Calculated properties

DFT-PBEsol run on face-centered cubic iridium finished: volume = 14.0 Å³/atom; vs observed: volume 14.15 Å³/atom (diffraction)
MACE-MPA-0 (machine-learned potential) run on orthorhombic zinc germanium nitride(010) surface, 12.8 Å thick finished: surface energy = 1.58 J/m2
TPSS run on Cd4Se3Te in Cm, #8 finished: computed widest gap in the density of states around EF = 0.630 eV, computed occupied-unoccupied gap = 0.630 eV
PBE+D3(BJ) run on 1T-titanium diselenide in P-3m1, #164 finished: length of lattice vector a = 3.483 angstrom, c-axis lattice parameter = 5.838 angstrom; vs observed: a = 3.53 Å (hexagonal)